formula; space group; case; measured; theory; remark; result
PbHfBa2O6; P4/mmm; (001) in-plane biaxial strain of +1.5%; -; PBEsol; -; strain normal to the (001) plane -0.783 %
α-Ge3N4; -; (11-20) in-plane biaxial strain of +3%; -; PBEsol; -; mean in-plane stress, positive in tension 9.469 GPa
HfSSe; -; two-dimensional (2D) nanosheet; -; PBE; -; ionization potential 5.78 eV
2H-AlN; -; uniaxially strained by -4.5% along [11-20], zero transverse strain; unstrained AlN (P63mc): electronic permittivity = 4.6; PBE; -; "lowest optical phonon at the zone centre (negative if imaginary) 223.1 cm⁻¹; mean electronic relative permittivity 4.481"
SnIn2; Fm-3m; keeping the Mg2Sn lattice; -; PET-OMAD-S (machine-learned potential); -; lowest optical phonon at the zone centre (negative if imaginary) 113.8 cm⁻¹
Ge2ZnO3; C2/m; -; -; PBEsol; -; volume 13.6 Å³ per atom
CaPbF4; R-3m; -; -; r2SCAN; doubtful: it includes the strain energy of another functional's geometry; energy of formation -3.40 eV per atom
BaSrMgReO6; F-43m; -; -; r2SCAN; -; "density of states within about 0.2 eV of the Fermi level 0.359 states/eV per atom; spin polarisation near the Fermi level 99.45 %; largest spin moment on one atom 0.818 μB"
GaIn3Te2Se2; F222; -; -; MACE-MPA-0 (machine-learned potential); without LO-TO splitting; top optical phonon 209 cm⁻¹
InNi2Sb; P4/mmm; -; -; PBEsol; -; volume 15.6 Å³ per atom
Al2Ga4P3Sb3; P-4m2; -; -; HSE06@PBE; -; calculated smallest direct gap 0.854 eV
Sn2AgNi5; Amm2; pressurized to 5 GPa; -; PBE; -; density of states within about 0.2 eV of the Fermi level 0.571 states/eV per atom
GaInPAs; R3m; +0.75% [0001] uniaxial strain; -; r2SCAN; -; "energy relative to the unstrained cell 0.525 meV/atom; uniaxial stress, positive in tension 0.996 GPa"
Bi6Se2Te7; C2/m; -; -; PET-OMat-S+D3(BJ) (machine-learned potential); -; energy of formation -0.25 eV per atom
ZrSe2; -; two-dimensional (2D) nanosheet; -; HSE06; -; calculated smallest direct gap 1.917 eV
SnSSe; P3m1; P3m1 ordering, 40% unlike pairs; SnSSe (alloy, P-3m1): band gap = 1.59 eV (nanostructure, diffuse reflectance); HSE06@PBE; -; calculated band gap 1.05 eV
AlGa3P4; Cm; (001) in-plane biaxial strain of +1.5%; -; MACE-MPA-0 (machine-learned potential); -; "energy relative to the unstrained cell 4.299 meV/atom; mean in-plane stress, positive in tension 2.164 GPa"
ZrSc2As2S2; Pmmm; (010)-plane biaxial strain: +3%, cell clamped out of plane; -; SevenNet-l3i5 (machine-learned potential); -; "energy relative to the unstrained cell 22.91 meV/atom; mean in-plane stress, positive in tension 5.274 GPa"
CuH4VO4; P-1; -; -; rVV10; -; lowest optical phonon at the zone centre (negative if imaginary) 94.15 cm⁻¹
AlScN2; R-3m; (0001) in-plane biaxial strain of +2%; -; LDA; doubtful; energy relative to the unstrained cell 13.21 meV/atom
CuSnAl4O8; C2/m; -; -; PBEsol; -; "density 4.832 g/cm³; mean distance to the nearest neighbour 1.880 Å; lattice constant a 10.03 Å; lattice constant b 6.026 Å; lattice constant c 5.627 Å; β of the conventional cell 122.3 °"
A-type Sc2O3; -; -; -; PBE; -; mean electron mass 0.95 electron masses
willemite-II Si3N4; -; uniaxially strained by +2% along [111], zero transverse strain; unstrained Si3N4 (beta, P63/m): highest zone-centre phonon = 1045 cm⁻¹ (ceramic, 300 K, micro-Raman); GFN1-xTB (tight binding); without LO-TO splitting; top optical phonon 730 cm⁻¹
GaAlY6N8; C2/m; -; -; SevenNet-l3i5 (machine-learned potential); -; energy of formation -1.34 eV per atom
rock-salt BiY; Fm-3m; -; -; PBE; without LO-TO splitting; top optical phonon 138 cm⁻¹
Zn3S2Se; Imm2; (010) in-plane biaxial strain of -3%; -; MACE-MPA-0 (machine-learned potential); -; volume 20.6 Å³ per atom
In2Sc2YN5; Imm2; (001) in-plane biaxial strain of +1%; -; r2SCAN; -; "energy relative to the unstrained cell 3.152 meV/atom; mean in-plane stress, positive in tension 3.966 GPa"
Ni2RuSi6; I4/mmm; -; -; PBEsol; -; energy of formation -0.44 eV per atom
CdMgNa2; P6_3/mmc; +1.5% [1-100] uniaxial strain; -; LDA; without LO-TO splitting; top optical phonon 204 cm⁻¹
CdI2; -; two-dimensional (2D) nanosheet, in-plane εxx = εyy = +2%; -; r2SCAN; -; electron affinity 3.84 eV
Al2RuNi; P4/mmm; -; -; PBEsol; -; "elastic constant C13 125.7 GPa; elastic constant C33 335.3 GPa; elastic constant C44 115.8 GPa; Drude plasma energy (mean over directions) 5.061 eV; Drude plasma energy (in the basal plane) 5.287 eV; Drude plasma energy (along c) 4.575 eV"
FePtSb; P-62m; -; -; LDA; -; "density of states within about 0.2 eV of the Fermi level 1.419 states/eV per atom; spin polarisation near the Fermi level -58.51 %; largest spin moment on one atom 2.430 μB"